PBE0@PBE run on Li2CN2 (space group No. 139), (100) surface plane, 5.5 Å film finished: theoretical lowest direct band-gap energy E_dir = 5.139 eV
HSE06 hybrid DFT run on ScAgSe2 (space group P-3m1), (10-10) surface, 13.4 Å film finished: theoretical lowest direct band-gap energy E_dir = 1.818 eV
HSE06 hybrid DFT run on KLiZnTe2 (space group No. 12), (110) surface plane, 8.3 Å film finished: theoretical lowest direct band-gap energy E_dir = 2.837 eV
HSE06 hybrid DFT run on ordered In0.5Ga0.5As (space group No. 115), (100) surface plane, 14.5 Å film finished: theoretical lowest direct band-gap energy E_dir = 1.177 eV [experiment: In0.5Ga0.5As (alloy, F-43m): band gap 0.72 eV (polycrystal, 300 K, direct, n = 5e16 to 2.5e18 cm-3, photoconductivity)]
GGA-PBEsol run on Sc3BiS6 (space group No. 11) finished: theoretical lowest direct band-gap energy E_dir = 1.425 eV
r2SCAN meta-GGA run on Ba2SrS3, (100) film, about 11 Å thick ({110} on the underlying cubic axes) finished: theoretical lowest direct band-gap energy E_dir = 2.098 eV
GGA-PBEsol run on Cd2SnO4 (space group C2/m) finished: theoretical lowest direct band-gap energy E_dir = 0.688 eV
HSE06 hybrid DFT run on CaGa2SiN4 (space group No. 121) finished: theoretical lowest direct band-gap energy E_dir = 3.517 eV, direction-averaged hole mass mh (harmonic mean) = 0.933 m₀
HSEsol run on ZrSHBr (space group No. 160) finished: theoretical lowest direct band-gap energy E_dir = 2.940 eV
r²SCAN+D3(BJ)-ATM run on Ca2SiS4 (space group Fddd) finished: theoretical lowest direct band-gap energy E_dir = 3.158 eV
HSE06 hybrid DFT run on TiWO5 (space group No. 8), (010) surface plane, 3.8 Å film finished: theoretical lowest direct band-gap energy E_dir = 4.329 eV
r²SCAN+D4 run on ordered In0.2Ga0.2Al0.6P (space group No. 44), (010) surface plane, 7.8 Å film finished: theoretical lowest direct band-gap energy E_dir = 2.020 eV
HSE06+D3 run on VOF3 (space group No. 36), sheet, 1 layer finished: theoretical lowest direct band-gap energy E_dir = 5.227 eV
HISS run on GeP (space group R-3m), sheet, 4 layers finished: theoretical lowest direct band-gap energy E_dir = 2.268 eV [experiment: bulk GeP (C2/m): band gap 0.9 eV]
HSE06 hybrid DFT run on Cs2ThI6 (space group No. 164), (0001) surface plane, 13.7 Å film finished: theoretical lowest direct band-gap energy E_dir = 4.191 eV
HSE06 hybrid DFT run on HfGeO4 (space group P4/nbm), (100) surface, 10.2 Å film finished: theoretical lowest direct band-gap energy E_dir = 5.483 eV